Crystal & Space group & Case & Functional & Remark & Result & measured \\
\hline
K & Im-3m & - & GGA-PBEsol & - & density 0.919 g/cm³ & density = 0.86 g/cm³ (bcc) \\
Na5Cl4I & P4/mmm & - & DFT-LDA & doubtful & hole mass (harmonic mean over directions) 0.562 m_e & - \\
Ba2TaRuO6 & P4/mmm & -3% uniaxial strain along [100] & r²SCAN & - & magnetic moment 0.11 μB/atom & - \\
Rh & Fm-3m & - & GGA-PBEsol & - & volume 13.6 Å³/atom & volume = 13.75 Å³/atom (diffraction) \\